Calculated properties

crystal  symmetry  case  functional  remark  calculated bandgap [eV]  lab value
Cu2SiS3  Cmc2_1, no. 36  -  HSE06+D3  -  2.49  Cu2SiS3 (Cc): band gap 2.56 eV (powder)
CdIn2GeN4  I-42m, no. 121  -  evGW0  -  1.07  -
Cu2TiGa  Fm-3m  -  r2SCAN  -  0.00  -
As2Se3  C2/m  -  HSE06  -  1.06  As2Se3 (P21/c): band gap 1.99 eV (an indirect gap, at 10 K, by electroabsorption, on a single crystal)
BiSb3Te3S3  Cm  -  HSE06  -  0.55  -
CaZnSi2P4  I-4, no. 82  -  DD-r2SCANH with spin-orbit coupling  -  1.88  -
defect chalcopyrite ZnGa2Se4  I-4  -  G0W0 with spin-orbit coupling  -  2.81  band gap 2.2 eV (defect chalcopyrite, 298 K, approximate)
SiTe (silicon monotelluride)  R-3m, no. 166  -  HSE06  -  0.00  SiTe (amorphous): optical gap 1.24 eV (mobility edge to mobility edge transition, pump-probe reflectivity)
Ni3Ir7  C2/m  -  r2SCAN  -  0.00  -
Hf15MoO32  P1  -  HSE06  -  3.25  -
BeSiAsP  Cc  -  HSE06  -  1.71  -
double perovskite Sr2CaMoO6  -  -  an optimally tuned hybrid with spin-orbit coupling  -  4.30  band gap 2.7 eV (powder, diffuse reflectance)
tetradymite-type Sb2Te2Se  -  -  r2SCAN+rVV10  -  0.19  band gap 0.34 eV (296 K, optical transmission)
Pb6O(BO3)3Br  Pbcm, no. 57  -  r2SCAN+rVV10  -  3.23  -
MgCdSn2P4  I-4  -  DD-RSH-CAM with spin-orbit coupling  -  1.79  -
LiHoW2O8  C2/c, no. 15  -  HSE06  4f levels left out  5.00  -
ScB3O6  Ibam  -  HSE06  -  5.83  -
TlTeS  P1  -  r2SCAN+rVV10  -  0.91  -
V3Mo3Ge2  R32, no. 155  -  r2SCAN  -  0.00  -
Li2GeO3  Cmc21  start: r²SCAN  GW (G₀W₀@r2SCAN)  -  7.09  optical gap 6.0 eV
Sr8Pt8Te8SO47  P1, no. 1  -  r2SCANh  -  3.38  -
Y2IrTe  R-3m, no. 166  -  r2SCAN+rVV10  -  0.00  -
La17Sc6MoO36  P1, no. 1  -  HSE06  -  3.17  -
ordered Mg0.5Hg0.5Se  Pmn2_1, no. 31  -  HSE06  -  1.30  -
Sc2BiP  P6_3/mmc, no. 194  -  r2SCAN  -  0.00  -
Ag2MgSnTe4  I-4, no. 82  -  HSE06  -  1.09  -
Sr4Hf3SnO12  P-1, no. 2  -  DD-RSH-CAM with spin-orbit coupling  -  7.27  -
NaYSe2  R-3m  -  HSE06  -  2.67  -
Ni27Si36N  Cm, no. 8  spin-restricted  r2SCAN  -  0.00  -
Y7RhNb8O32  C2, no. 5  spin-restricted  r2SCANh  -  2.97  -
Pd2CuSn  Pmma, no. 51  -  r2SCAN  -  0.00  -
DyAgTe2  P-421m  -  r2SCAN  4f levels left out  1.10  -